- GeSiO4 (Fdd2), +1.5% uniaxial strain along [001]: r2SCAN0 calculated Eg^dir 7.525 eV
- orthorhombic NbAl3O7 (Pnma, No. 62): HSE calculated Eg^dir 4.173 eV
- rhombohedral PbGe3Te4 (R3m, No. 160), at 2 GPa: PBEsol0 calculated Eg^dir 1.606 eV, median of the optical transition energies 3.092 eV
- tetragonal Hg2Ag3F7 (I4/mmm, No. 139), at 16 GPa: HSE calculated Eg^dir 1.490 eV
- monoclinic AlGa5P2Sb4 (C2, No. 5), -1.6% biaxial strain in the (001) plane: HSE calculated Eg^dir 1.277 eV
- orthorhombic Cd4OS3 (Pmn2_1, No. 31), -1.5% uniaxial strain along [100]: LC-ωPBE calculated Eg^dir 6.675 eV
- Zn2P2O7 (P21/c): r²SCAN calculated Eg^dir 5.093 eV
- monoclinic Sn2ZrS4Se2 (Cm, No. 8), +1.6% uniaxial strain along [010]: TASK calculated Eg^dir 1.805 eV
- monoclinic BaSiN2O8 (C2/m, No. 12): HSE calculated Eg^dir 6.120 eV
- orthorhombic SeO2 (P2_12_12_1, No. 19), at 2 GPa: v2-sregTM calculated Eg^dir 3.795 eV
- Rb2PbTe2 (Ibam), -0.75% biaxial strain in the (001) plane: HSE calculated Eg^dir 2.005 eV, directionally averaged hole effective mass (harmonic mean) 1.475 m₀, strain-induced change in total energy 0.493 meV per atom, average in-plane normal stress (+ tensile, − compressive) -0.212 GPa
- SiGe (P-4m2), +1% biaxial strain in the (100) plane: r²SCAN calculated Eg^dir 0.644 eV
- cubic Zn3BeSe4 (P-43m, No. 215): GLLB-SC calculated Eg^dir 3.048 eV
- Ta2O5 (C2/m), +2.4% uniaxial strain along [100]: BLYP calculated Eg^dir 3.403 eV; vs expt.: unstrained Ta2O5 (Amm2): band gap 4.0 eV (powder, diffuse reflectance)
- Cd5Hg3S8 (P3m1), +1.6% biaxial strain in the (11-20) plane: DFT-LDA (remark: doubtful: the gap is so narrow that the bands may be crossed or inverted) calculated Eg^dir 0.037 eV
- monoclinic Ga2S3 (Cm, No. 8), +1.6% uniaxial strain along [001]: r2SCANh calculated Eg^dir 2.563 eV; vs expt.: unstrained Ga2S3 (Cc): band gap 3.2 eV
- rhombohedral Sc6SnTe10 (R-3m, No. 166), +3% biaxial strain in the (0001) plane: r²SCAN calculated Eg^dir 0.851 eV
- hexagonal LuF3 (P6_3/mmc, No. 194): SCAN calculated Eg^dir 8.354 eV
- orthorhombic CO2 (Pbcn, No. 60): r2SCAN+D3(BJ) calculated Eg^dir 7.343 eV
- tetragonal ordered AlAs0.8P0.2 (I-4, No. 82): GW (G₀W₀@r2SCAN) calculated Eg^dir 2.737 eV
- triclinic C19H14F6N2 (P-1, No. 2), at 1.5 GPa: DD-RSH-CAM calculated Eg^dir 4.364 eV
- YAP (AlYO3), +1% biaxial strain in the (001) plane: HSE calculated Eg^dir 7.546 eV, strain-induced change in total energy 2.017 meV per atom, average in-plane normal stress (+ tensile, − compressive) 3.701 GPa
- orthorhombic ordered Zn0.75Hg0.25S0.75Se0.25 (Amm2, No. 38): HSE calculated Eg^dir 2.001 eV, directionally averaged hole effective mass (harmonic mean) 0.353 m₀
- orthorhombic TaSc2PO8 (Cmmm, No. 65), at 6 GPa: DD-r2SCANH calculated Eg^dir 3.628 eV
- triclinic Sc2Si4O11 (P-1, No. 2), at 3 GPa: HSE06+D3(BJ) calculated Eg^dir 6.030 eV
- Pb3HfTi2O9 (Pm): HSE calculated Eg^dir 3.482 eV
- MgTe (P-3m1): M06 calculated Eg^dir 3.450 eV; vs expt.: MgTe (F-43m): band gap 3.5 eV (quoted in the Experimental column of Table 1)
- tetragonal CdK2SiS4 (I-42m, No. 121): GGA-PBEsol calculated Eg^dir 2.173 eV
- 21H-SiC, +1.5% biaxial strain in the (0001) plane: DFT-LDA calculated Eg^dir 2.671 eV; vs expt.: unstrained SiC (3C, F-43m): smallest direct gap 6.0 eV (298 K)
- orthorhombic ordered AlP0.25As0.25Sb0.5 (Amm2, No. 38), at 1 GPa: TASK calculated Eg^dir 1.597 eV
- orthorhombic CaAg2GeS2Se2 (Fmm2, No. 42): GW (G₀W₀@r2SCAN) calculated Eg^dir 2.259 eV
- triclinic C3S8 (P-1, No. 2), at 1 GPa: PBEsol+D3 calculated Eg^dir 1.482 eV